First-principles data

HSE06@PBE run on MoSSe [P3m1] finished: computed largest energy gap near the Fermi level = 1.019 eV, computed occupied-unoccupied gap = 1.019 eV; vs measured: MoSSe (P3m1): optical gap = 1.78 eV (film, 1 layer, 0 K, photoluminescence of the neutral exciton)
HSE06@PBE run on Ge8S2Se3Te3 [Pm], neutral Se monovacancy (V_Se) (site 2 of 3), 32-atom cell finished: computed largest energy gap near the Fermi level = 0.700 eV, computed occupied-unoccupied gap = 0.700 eV
rSCAN run on SnHfGe2Si2N8 [P1], neutral Si monovacancy (V_Si) (site 2 of 2), 28-atom cell finished: computed largest energy gap near the Fermi level = 0.627 eV, computed occupied-unoccupied gap = 0.627 eV
r²SCAN run on HfSiO4 [Cmmm] finished: computed largest energy gap near the Fermi level = 2.458 eV, computed occupied-unoccupied gap = 2.458 eV; vs measured: HfSiO4 (amorphous): band gap = 6.0 eV
LAK run on RbBe2BO3F2 [R32], neutral B vacancy, 36-atom cell finished: computed largest energy gap near the Fermi level = 4.205 eV, computed occupied-unoccupied gap = 0.000 eV; vs measured: undoped RbBe2BO3F2 (R32): optical gap = 7.75 eV (UV absorption edge)
r²SCAN run on ZnMgO2 [Pm] finished: computed largest energy gap near the Fermi level = 3.053 eV, computed occupied-unoccupied gap = 3.053 eV; vs measured: Mg0.5Zn0.5O (alloy): band gap = 4.5 eV (film)
GGA-PBEsol run on IGZO (InGaZnO4) [R3m], O-site F (F_O) (next to 1 Ga and 3 In), 1 in 16 finished: computed largest energy gap near the Fermi level = 0.848 eV, computed occupied-unoccupied gap = 0.000 eV; vs measured: undoped InGaZnO4 (R-3m): band gap = 3.27 eV (powder, optical gap)
TPSS run on rutile-type silica, Si-site Ag (Ag_Si), 1 in 8 finished: computed largest energy gap near the Fermi level = 3.961 eV, computed occupied-unoccupied gap = 0.000 eV; vs measured: undoped SiO2 (P42/mnm): optical gap = 8.75 eV (single crystal, 290 K, optical absorption threshold)
MS2 run on SnHfS4 [Imma], S-site I (I_S) (next to 1 Hf and 2 Sn), 1 in 16 finished: computed largest energy gap near the Fermi level = 0.425 eV, computed occupied-unoccupied gap = 0.000 eV
HSE run on SnGeO4 [Pnc2], neutral Ge-on-Sn antisite, 24-atom cell finished: computed largest energy gap near the Fermi level = 2.812 eV, computed occupied-unoccupied gap = 2.812 eV
HSE run on WSSe, two-dimensional structure finished: computed largest energy gap near the Fermi level = 2.264 eV, computed occupied-unoccupied gap = 2.264 eV
r2SCAN+rVV10 run on TeSe [P3221] finished: computed largest energy gap near the Fermi level = 0.297 eV, computed occupied-unoccupied gap = 0.297 eV; vs measured: Se0.5Te0.5 (alloy, P3121): optical gap = 0.75 eV (approximate, nominal composition, optical absorption)
GGA-PBEsol run on BiSbTe3, neutral Te monovacancy (V_Te) (next to 1 Bi and 2 Sb) in a sheet, 20-atom cell finished: computed largest energy gap near the Fermi level = 0.388 eV, computed occupied-unoccupied gap = 0.306 eV
HSE06@PBE run on AlIn2As3 [I-4m2] finished: computed largest energy gap near the Fermi level = 1.071 eV, computed occupied-unoccupied gap = 1.071 eV
PBE+D4 run on gamma-silicon nitride, neutral Si monovacancy (V_Si) (4-fold site), 28-atom cell (remark: doubtful: the cell, or its vacuum, may be too small for this result) finished: computed largest energy gap near the Fermi level = 1.923 eV, computed occupied-unoccupied gap = 0.787 eV; vs measured: undoped Si3N4 (cubic spinel, Fd-3m): band gap = 4.8 eV (powder, soft X-ray absorption and emission spectroscopy)
r²SCAN run on AlGaN2 [Cm] finished: computed largest energy gap near the Fermi level = 3.661 eV, computed occupied-unoccupied gap = 3.661 eV
GGA-PBEsol run on vanadium dioxide (VO2) [Pnma], O-site N (N_O) (2-fold site), 1 in 16 finished: computed largest energy gap near the Fermi level = 1.065 eV, computed occupied-unoccupied gap = 0.000 eV; vs measured: undoped VO2 (P21/c): band gap = 0.6 eV (298 K)
HSE run on HZO (HfZrO4) [P-4m2] finished: computed largest energy gap near the Fermi level = 5.964 eV, computed occupied-unoccupied gap = 5.964 eV
DFT-LDA run on MoWSe2Te2 [P-6m2], neutral antisite Te on the Se sublattice (Te_Se), 24-atom cell finished: computed largest energy gap near the Fermi level = 0.515 eV, computed occupied-unoccupied gap = 0.515 eV
vdW-DF2 run on MoWSSe3 [P3m1], Se-site Te (Te_Se) (site 1 of 3), 1 in 12 finished: computed largest energy gap near the Fermi level = 0.732 eV, computed occupied-unoccupied gap = 0.732 eV
HSE run on InAl2N3 [Cmc21], neutral N monovacancy (V_N) (3-fold site), 48-atom cell finished: computed largest energy gap near the Fermi level = 2.998 eV, computed occupied-unoccupied gap = 0.000 eV
GGA-PBEsol run on rhombohedral barium titanate [R3m], O-site N (N_O), 8.33% N finished: computed largest energy gap near the Fermi level = 1.268 eV, computed occupied-unoccupied gap = 0.000 eV; vs measured: undoped BaTiO3 (tetragonal, P4mm): band gap = 3.3 eV
AM05 run on wurtzite cadmium telluride, neutral Cd monovacancy (V_Cd), 36-atom cell finished: computed largest energy gap near the Fermi level = 0.915 eV, computed occupied-unoccupied gap = 0.000 eV; vs measured: CdTe (wurtzite, P63mc): band gap = 1.53 eV (nanostructure, micro-photoluminescence)
r2SCANh run on BiSbSeTe2 [Cm], neutral Te monovacancy (V_Te) (site 2 of 4), 30-atom cell finished: computed largest energy gap near the Fermi level = 0.624 eV, computed occupied-unoccupied gap = 0.624 eV
HSE run on Ti2ZrPb3O9 [Pm] finished: computed largest energy gap near the Fermi level = 3.307 eV, computed occupied-unoccupied gap = 3.307 eV
r²SCAN run on ZnMgSe2 [P3m1] finished: computed largest energy gap near the Fermi level = 2.239 eV, computed occupied-unoccupied gap = 2.239 eV
HSE run on Si2GeO6 [C2], neutral F interstitial (F_i), 36-atom cell finished: computed largest energy gap near the Fermi level = 4.210 eV, computed occupied-unoccupied gap = 2.109 eV, total spin magnetic moment of the cell = 1 Bohr magnetons, highest spin magnetic moment among all atomic sites = 0.566 Bohr magnetons
GGA-PBE run on MgCdZnO3 [Imm2] finished: computed largest energy gap near the Fermi level = 0.764 eV, computed occupied-unoccupied gap = 0.764 eV
GGA-PBEsol run on ScNaNCl [R3m] finished: computed largest energy gap near the Fermi level = 3.409 eV, computed occupied-unoccupied gap = 3.409 eV
GGA-PBEsol run on hexagonal LiO [P63/mmc] finished: computed largest energy gap near the Fermi level = 1.980 eV, computed occupied-unoccupied gap = 1.980 eV; vs measured: optical gap = 3.0 eV (powder, 295 K, UV/Vis diffuse reflectance)
HSE run on PZT 50/50 (Pb2ZrTiO6) [P4mm], neutral O monovacancy (V_O) (next to 1 Zr), 30-atom cell finished: computed largest energy gap near the Fermi level = 1.659 eV, computed occupied-unoccupied gap = 1.627 eV
GGA-PBE run on GeSi7 [R3m] finished: computed largest energy gap near the Fermi level = 0.566 eV, computed occupied-unoccupied gap = 0.566 eV